Simulation summary

When Ti substituting for Zr in ordered Hf$_{0.5}$Zr$_{0.5}$O$_{2}$ in Pc (1 out of 4) is calculated with r²SCAN, the calculated widest gap near the Fermi level is 3.382 eV and the calculated gap between filled and empty levels is 3.382 eV.
When neutral interstitial N in beta-trisilicon tetranitride (28-atom supercell, Si-rich conditions) is calculated with AM05 (remark: doubtful: it includes the strain energy of another functional's geometry), the formation energy is 7.17 eV.
When 3C-carborundum(110) (13.9 Å thick hydrogen-passivated film) is calculated with rSCAN, the calculated smallest direct gap is 2.142 eV. In the lab, bulk SiC (cubic, F-43m) shows a smallest direct gap of 6.0 eV (300 K).
We ran HSE06@PBE on ordered Mg$_{0.4}$Cd$_{0.6}$O in C2/m and found that its calculated widest gap near the Fermi level is 1.898 eV and its calculated gap between filled and empty levels is 1.898 eV.
When a neutral Al-on-In antisite defect (site 3 of 3) in In$_{3}$GaAl$_{2}$N$_{6}$ in P3m1 (periodic cell with 36 atoms) is calculated with PBEsol, the mean outward shift of the defect site's first shell of neighbours is -0.206 Å and the largest shift of a host atom is 0.255 Å.
We ran PBE on RuTeSe(010) in Pmn2$_{1}$ (slab thickness = 6.2 Å) and found that its work function is 4.68 eV.
When a neutral Cu-on-Al antisite defect (next to 6 Al and 6 Cu) in Al$_{2}$Cu in C2/m (36-atom supercell, Al-rich conditions) is calculated with revPBE+D3(BJ) (remark: doubtful: it includes the strain energy of another functional's geometry), the formation energy is 0.30 eV.
We ran PBEsol on Ag substituting for Pb in Pd$_{6}$ZnPb in P4/mmm (1 out of 4) and found that its density of states within about 0.4 eV of the Fermi level is 0.848 states/eV per atom.
We ran PET-OMat-S (machine-learned potential) on HfTa2C3 in I4/mmm and found that its volume is 11.6 Å³ per atom.
We ran HSE06 on the (11-20) surface of CdHgSeTe in R3m (4.5 Å film) and found that its electron affinity is 3.56 eV.
We ran PBE on Co$_{2}$NiSi$_{6}$(11$\bar{2}$0) in P$\bar{3}$m1 (slab thickness = 5.7 Å) (remark: doubtful: it includes the strain energy of another functional's geometry) and found that its surface energy is 1.68 J/m².
We ran PBE on C$_{7}$Si(11$\bar{2}$0) in P3m1 (slab thickness = 5.3 Å) and found that its work function is 4.50 eV.
We ran PBEsol on ThTl$_{3}$ in Pm$\bar{3}$m (remark: doubtful) and found that its density of states within about 0.2 eV of the Fermi level is 0.719 states/eV per atom and its mean Fermi velocity is 5.269 10⁵ m/s.
We ran PBE on W2Ag in P-3m1 and found that its volume is 16.5 Å³ per atom.
When F substituting for O in Bi2O2Se in I4/mmm (1 in 10) is calculated with PBEsol, the lattice constant a is 3.893 Å, the lattice constant c is 12.14 Å, the mean distance from the doped site to its 4 nearest neighbours is 2.469 Å and the change in volume per atom is 0.861 %.
We ran vdW-DF-cx on neutral interstitial Se in palladium diselenide in Pa$\bar{3}$ (periodic cell with 24 atoms) and found that its density of states within about 0.4 eV of the Fermi level is 0.493 states/eV per atom.
When MgCdAl2Ga2O8 in Imm2 is calculated with MACE-MPA-0+D3(BJ) (machine-learned potential), the bulk modulus is 172 GPa.
We ran r²SCAN on scheelite-type CaZnF$_{4}$(001) (slab thickness = 11.0 Å) and found that its mean distance to the nearest neighbour is 1.982 Å, its distance between the film's outermost nuclei is 10.14 Å and its shortest distance between two atoms is 1.898 Å.
We ran HSE06@PBE on a free-standing 2D crystal of YBi$_{2}$SbS$_{6}$ in Cm (2 layers thick) and found that its calculated band gap is 1.39 eV.
We ran MEAM (force field) on L10 NiFe in P4/mmm and found that its volume is 11.5 Å³ per atom. Experiment gives it a volume of 11.49 Å³/atom (diffraction).
When vanadium substituting for Si in B2 SiRu (1 out of 16) is calculated with PBE (remark: doubtful), the substitution energy is 0.77 eV.
We ran MACE-MPA-0 (machine-learned potential) on B substituting for Si in Mg$_{2}$GeSiN$_{4}$ in P2$_{1}$ (1 out of 4) and found that its substitution energy is 2.87 eV.
We ran r²SCAN on 2H-BaCoO3 in P63/mmc and found that its formation energy is -2.08 eV per atom.
When Li$_{2}$ScInO$_{4}$(100) in I$\bar{4}$m2 (slab thickness = 6.4 Å) is calculated with SevenNet-0 (machine-learned potential), the surface energy is 0.72 J/m².